Compound; Space group; System; experimental value; Method; Remark; Result
BeZnS2; R3m; -; -; DFT-PBEsol; -; volume 16.7 Å³ per atom
villiaumite (sodium fluoride); -; +2% uniaxial strain along [111], other dimensions held; -; DFT-PBEsol; -; "energy relative to the unstrained cell 1.222 meV/atom; uniaxial stress, positive in tension 1.647 GPa"
perovskite potassium zinc fluoride; -; at 3 GPa; "KZnF3 (Pm-3m) at ambient pressure: a = 4.05 Å; KZnF3 (cubic perovskite, Pm-3m) at ambient pressure: density 4.024 g/cm³ (295 K, X-ray density)"; DFT (r2SCAN); -; "lattice constant a 4.008 Å; density 4.165 g/cm³; mean distance to the nearest neighbour 2.170 Å; shortest distance from F to its first shell of neighbours 2.004 Å; longest distance from F to its first shell of neighbours 2.004 Å; change in volume -3.085 %"
CaCS3; R-3c; -; -; MACE-MPA-0 (machine-learned potential); doubtful: it relaxed to a cell whose proportions differ from the given one's by over 8%; "shear modulus (Hill average) 4.64 GPa; Young's modulus (Hill average) 13.31 GPa; elastic constant C11 38.78 GPa; elastic constant C12 30.14 GPa; elastic constant C13 30.20 GPa; elastic constant C33 49.99 GPa"
GaAl2P3; I-4m2; -; -; PET-OMAD-S (machine-learned potential); -; "shear modulus (Hill average) 43.33 GPa; Young's modulus (Hill average) 110.4 GPa; elastic constant C11 148.2 GPa; elastic constant C12 33.87 GPa; elastic constant C13 61.85 GPa; elastic constant C33 120.4 GPa"
rhodium aluminide; P63/mmc; -; RhAl (Pm-3m): formation enthalpy -212.7 kJ/mol (powder, direct synthesis calorimetry); DFT-PBEsol; -; energy of formation -0.73 eV per atom
Rh2AlZn; P4/mmm; -; -; DFT-PBEsol; -; volume 13.1 Å³ per atom
WSi2C3; I-4m2; -; -; DFT-PBEsol; -; "density of states within about 0.2 eV of the Fermi level 0.542 states/eV per atom; shear modulus (Hill average) 87.42 GPa; Young's modulus (Hill average) 232.3 GPa; elastic constant C11 377.6 GPa; elastic constant C12 106.4 GPa; elastic constant C13 173.9 GPa"
NbAlC; P4/nmm; -; -; SevenNet-0 (machine-learned potential); -; lowest optical phonon at the zone centre (negative if imaginary) 109.9 cm⁻¹
ordered AlP0.25As0.25Sb0.5; I-42m; -; -; PET-OMat-S+D3(BJ) (machine-learned potential); -; "lowest optical phonon at the zone centre (negative if imaginary) 78.19 cm⁻¹; mean lattice thermal conductivity at 300 K 29.61 W/(m K); lattice thermal conductivity across the c axis at 300 K 31.78 W/(m K); lattice thermal conductivity along the c axis at 300 K 25.25 W/(m K); mean lattice thermal conductivity at 300 K with a single isotope of each element 30.14 W/(m K)"
AlIrAgCu; P3m1; -; -; DFT-PBEsol; -; energy of formation -0.11 eV per atom
Ta2NbRu3; P4/mmm; -; -; DFT-PBEsol; without LO-TO splitting; top optical phonon 202 cm⁻¹
Cd2ZnS3; Imm2; -; -; PET-OMAD-S (machine-learned potential); -; "shear modulus (Hill average) 21.71 GPa; Young's modulus (Hill average) 58.56 GPa; Poisson's ratio (Hill average) 0.349; longitudinal speed of sound in a polycrystal 4.459 km/s; transverse speed of sound in a polycrystal 2.149 km/s; elastic Debye temperature 253.8 K"
TiIrAl; I4mm; -; -; DFT (r2SCAN); -; energy of formation -0.80 eV per atom
HfNiGe; F-43m; -2.4% biaxial strain in the (001) plane; -; PET-OMat-S (machine-learned potential); -; volume 16.1 Å³ per atom
TaTiAl6; Cmmm; -; -; EAM (force field); -; elastic Debye temperature 274.7 K